Cs2InScS4 (P-3m1, #164) / PBEsol / bulk modulus K: 49 GPa
HfNbC (Pmn21) / HSE03 / density of states N(E) averaged over approximately E_F ± 0.2 eV: 0.327 states/eV per atom
In3AlSb2As2 (C2, #5), external pressure of 1.5 GPa / HSE06 / average volume per atom: 29.3 Å^3/atom
Pb4HgS3Se2 (I4mm) / r²SCAN / volumetric mass density: 7.966 g/cm3 / mean NN distance: 2.856 Å / unit-cell edge length a: 4.242 Å / c: 29.74 Å / ⟨d⟩ from the Hg site to its 6 NNs: 2.932 Å
TiAuZn (P-3m1, #164), using the TiRhZn cell parameters / r²SCAN / electrical resistivity at 300 K: 22.3 uOhm cm
NaPtO6I (P312) / LDA / calculated smallest valence-to-conduction band gap at the same k-point: 2.041 eV
Ga4Se3STe2 (Cm, #8) / PBEsol / ε(0): 10.0
CdZn2HgSe3Te (Cm, #8) / PBEsol / bulk modulus K: 53 GPa
BaPb2O3 (Immm, #71) / MACE-MPA-0 (machine-learned potential) / formation enthalpy: -1.60 eV/atom
CaMgLuWO6 (Cm, #8) / LDA / calculated E_g: 0.00 eV
In2Ni2BiSb (P-4m2, #115) / HSEsol / density of states N(E) averaged over approximately E_F ± 0.4 eV: 0.336 states/eV per atom / highest phonon frequency at q = 0 for the cell used in the calculation: 185.1 cm⁻¹ / mixing enthalpy with respect to F-43m InNiSb and F-43m InNiBi: 3.415 meV atom⁻¹
CrSiTe3 (R-3) / r2SCAN+D3(BJ) / unit-cell edge length a: 6.797 Å / c: 20.79 Å / volumetric mass density: 5.544 g/cm3 / mean NN distance: 2.520 Å / mean bond length at the Cr site for 6-fold coordination: 2.778 Å [expt.: a = 6.772, c = 20.671 Å (layered rhombohedral, hexagonal setting, powder XRD), density = 5.621 g/cm³ (hexagonal, calculated from X-ray cell)]
Ti2Sn3S10 (P-3m1, #164) / MACE-MPA-0+D3(BJ) (machine-learned potential) / arithmetic mean of the Voigt and Reuss shear moduli: 27.47 GPa / modulus of elasticity (Hill average): 69.04 GPa / elastic stiffness coefficient c11: 140.6 GPa / elastic stiffness coefficient c12: 41.84 GPa / elastic stiffness coefficient c13: 16.29 GPa / elastic stiffness coefficient c33: 52.92 GPa
antimonselite (antimony selenide) / SevenNet-0+D3(BJ) (machine-learned potential) / min. optical phonon freq. at Γ (imag. as negative): 18.79 cm⁻¹
Hf3NbAl2 (P-3m1, #164) / MACE-MPA-0 (machine-learned potential) (remark: without LO-TO splitting) / ω_max(Γ): 308 cm⁻¹
Si2Se3S (Fmm2, #42) / HISS (remark: doubtful: it relaxed to a cell whose proportions differ from the given one's by over 8%) / average volume per atom: 21.5 Å^3/atom
Li2AlIrO4 (P2/m), +2% biaxial strain in the (100) plane / r²SCAN / ε(0): 22.4
MgMo4AlC2 (P-6m2, #187) / PBEsol / average volume per atom: 13.6 Å^3/atom
Ca2CuPtN (P4/mmm) / PET-OMat-S (machine-learned potential) / elastic stiffness coefficient c44: 32.44 GPa / Hill-averaged Poisson ratio: 0.266 / polycrystalline P-wave velocity: 4.643 km/s / speed of sound (shear waves, polycrystal): 2.621 km/s / Θ_D (elastic): 331.0 K
L12 PtNi3, (001)-plane biaxial strain: +1.5% / HSE06 / magnetic moment per atom: 0.72 μB/atom [expt.: unstrained PtNi3 (Cu3Au type (L1_2), ordered, Pm-3m): saturation moment per atom = 0.38 μB (annealed, ordered; extrapolated to 0 K)]
B2AsP (Cm, #8) / PET-MAD-S 1.6 (machine-learned potential) / average volume per atom: 12.7 Å^3/atom
dolomite-type BaB2TiO6 / r²SCAN (remark: without LO-TO splitting) / ω_max(Γ): 1233 cm⁻¹
BaAgI2Br (C2) / HSE06 / calculated smallest valence-to-conduction band gap at the same k-point: 3.924 eV
K2NaP (F-43m, #216) / LDA / calculated E_g: 1.18 eV
Cs2CdSnBr6 (Fm-3m) / r2SCANh / calculated E_g: 2.04 eV
A15 Ta3Sn, under biaxial strain of -3.6% in the (001) plane, other dimensions fixed / PBEsol / density of states N(E) averaged over approximately E_F ± 0.2 eV: 1.072 states/eV per atom / strain energy: 70.57 meV atom⁻¹ / mean in-plane stress (negative in compression): -19.36 GPa
LaPtSi (I41md, #109), (001)-plane biaxial strain: -1.5% / PET-OMat-S (machine-learned potential) / average volume per atom: 22.1 Å^3/atom
La2CuSi (Amm2, #38) / PBEsol / Hill-averaged Poisson ratio: 0.344 / polycrystalline P-wave velocity: 3.508 km/s / speed of sound (shear waves, polycrystal): 1.709 km/s / Θ_D (elastic): 197.9 K
Mg2ZnO3 (P-6m2) / rigid-ion Morse (force field) / average volume per atom: 11.1 Å^3/atom
RuPt2AuAl2 (P-4m2, #115) / PET-MAD-S 1.6 (machine-learned potential) / average volume per atom: 17.7 Å^3/atom
TaNbC2 (R3m, #160) / HSE12 / density of states N(E) averaged over approximately E_F ± 0.2 eV: 0.039 states/eV per atom
SrAu (R-3m, #166) / vdW-DF-C09 / bulk modulus K: 30 GPa